monoclinic Ga2S3 [Cc] by r²SCAN+rVV10 => net moment 0.00 μB per atom
MgKBO3 [#198] by HSEsol => theoretical least direct gap 6.39 eV, density 2.62 g/cm³, energy above competing phases 4 meV/atom [lab value: density 2.543 g/cm³ (powder, X-ray density, X-ray diffraction)]
Rh8MgNa15F48 [#149] by r2SCAN => energy of formation -2.41 eV per atom
Pa2Ra2O7 [#227], face: (1 1 1) by r2SCAN => surface energy of the lowest termination of (111) 0.58 J/m², work function of the lowest termination of (111) 4.96 eV
CdSr2As2 [#36] by r²SCAN+rVV10 => net moment 0.00 μB per atom
PbO (lead(II) oxide) [#186] by HSE06 => theoretical band gap 2.28 eV [lab value: PbO (P4/nmm): band gap 1.94 eV (an indirect gap, at 300 K, by optical absorption, on a single crystal)]
Cu2BaTe2 [#62] by r²SCAN+rVV10 => net moment 0.00 μB per atom
CeSr23PoTe7O48 [#2] by r²SCANh (remark: with spin-orbit coupling) => energy above competing phases 26 meV/atom
SnNb8Zr8Sb7 [#99] by r2SCAN => energy of formation -0.61 eV per atom
In4Ni12N3 [#229], (1 0 0) face by the study of adsorption in HSE06+D4 (starting from r²SCAN's structures) => adsorption energy of N by HSE06+D4 -1.64 eV, adsorption energy of O by HSE06+D4 -1.26 eV, adsorption energy of N less that of O by HSE06+D4 -0.37 eV
MgBaC [#129] by r2SCAN => bulk modulus 23 GPa
Cd2Si2SbAs3 [#5] by r²SCAN+rVV10 => energy of formation -0.12 eV per atom
AlSi2As [I-42d] by HSE06 => theoretical band gap 1.05 eV
Ba8Au9Bi9 [P63mc] by r2SCAN => net moment 0.00 μB per atom
TiYLaO5 [#11] by r2SCAN => bulk modulus 123 GPa
Os5B6 [#194] by r2SCAN => energy of formation -0.27 eV per atom